[DFT (r2SCAN)] monoclinic platinum osmium sulfide (Pt2OsS6) in C2/m: formation energy from the elements = -0.31 eV/atom
[DFT (r2SCAN)] trigonal Li5Pd4Zn2Ga7 intermetallic in P-3m1: formation energy from the elements = -0.48 eV/atom
[r2SCAN+rVV10] monoclinic Be2P2S6 in C2/m: formation energy from the elements = -0.48 eV/atom
[r2SCAN+rVV10] Na3VO3S in R3c: formation energy from the elements = -2.11 eV/atom
[r2SCAN+rVV10] monoclinic SrCuSbOS2 in P2_1/m: formation energy from the elements = -1.39 eV/atom
[DFT (r2SCAN)] monoclinic Pb2SiO4 in C2: formation energy from the elements = -2.00 eV/atom; vs experiment: Pb2SiO4 (phase not stated): formation enthalpy -1363.1 kJ/mol (298 K)
[DFT (r2SCAN)] cubic Rb2Au intermetallic in Fm-3m: formation energy from the elements = -0.18 eV/atom
[hybrid DFT (HSE06)] cubic CsPbBO3 in P2_13: formation energy from the elements = -1.91 eV/atom
[DFT (r2SCAN)] monoclinic LaGe2O5F in Cm: formation energy from the elements = -2.57 eV/atom
[r2SCAN+rVV10] rhombohedral Bi2GeTeSe3 in R3m: formation energy from the elements = -0.30 eV/atom
[hybrid DFT (HSE06)] ZnGeAsP in P2: formation energy from the elements = -0.24 eV/atom
[DFT (r2SCAN)] hawleyite (CdS): formation energy from the elements = -0.81 eV/atom; vs experiment: formation enthalpy -148 kJ/mol (give or take 0.022, at 298 K, by oxide melt solution calorimetry)